Computed values

Experimentally, NpAl2 (Fd-3m) has an ordered moment of 1.51 μB (polycrystal, for Np, Mössbauer hyperfine field). We ran PBEsol+SOC on NpAl2 (Fd-3m) and found that its density of states within about 0.2 eV of the Fermi level is 1.899 states/eV per atom, its largest spin moment on one atom is 3.340 μB and its largest orbital moment on one atom, in size is 2.686 μB. When ordered Hf0.75Ti0.25Pd3 (P-3m1) is calculated with SevenNet-0 (machine-learned potential), the shear modulus (Hill average) is 39.91 GPa, the Young's modulus (Hill average) is 111.2 GPa, the elastic constant C11 is 238.9 GPa, the elastic constant C12 is 144.6 GPa, the elastic constant C13 is 137.5 GPa and the elastic constant C33 is 234.5 GPa. When VNi8 (I4/mmm) is calculated with PBEsol, the volume is 10.5 Å³/atom. We ran rVV10 on C2N2Se4 (P2_1/c) and found that its electron effective mass is 1.44 m_e. We ran PBEsol on Rh5Ni (Cmmm) and found that its density of states within about 0.2 eV of the Fermi level is 1.683 states/eV per atom, its shear modulus (Hill average) is 146.6 GPa, its Young's modulus (Hill average) is 374.8 GPa, its Poisson's ratio (Hill average) is 0.279, its longitudinal speed of sound in a polycrystal is 6.273 km/s and its transverse speed of sound in a polycrystal is 3.474 km/s. When Sr2PdLiAs2 (P-6m2) (+1% uniaxial strain along [010]) is calculated with PET-MAD-S 1.6 (machine-learned potential), the energy relative to the unstrained cell is 0.491 meV/atom and the uniaxial stress, positive in tension is 0.718 GPa. When Sc2TaCo2 (Cmmm) is calculated with r2SCAN+rVV10, the volume is 16.9 Å³/atom. When ZrV2C (Cmcm) (-2.4% (010) biaxial strain) is calculated with PBEsol, the calculated band gap is 0.00 eV. We ran WC on Mg2Fe3Ge (R-3m) and found that its density of states within about 0.2 eV of the Fermi level is 0.860 states/eV per atom, its spin polarisation near the Fermi level is -52.72 % and its largest spin moment on one atom is 1.978 μB. When Ti2NbSiGe5 (C2) is calculated with MS-PBEl, the density of states within about 0.2 eV of the Fermi level is 0.325 states/eV per atom. We ran HSE06 on MgPd5Al2 (I4/mmm) and found that its calculated band gap is 0.00 eV. When Sc4NO3 (Pm-3m) is calculated with SevenNet-l3i5 (machine-learned potential) (remark: without LO-TO splitting), the highest zone-center phonon is 496 cm-1.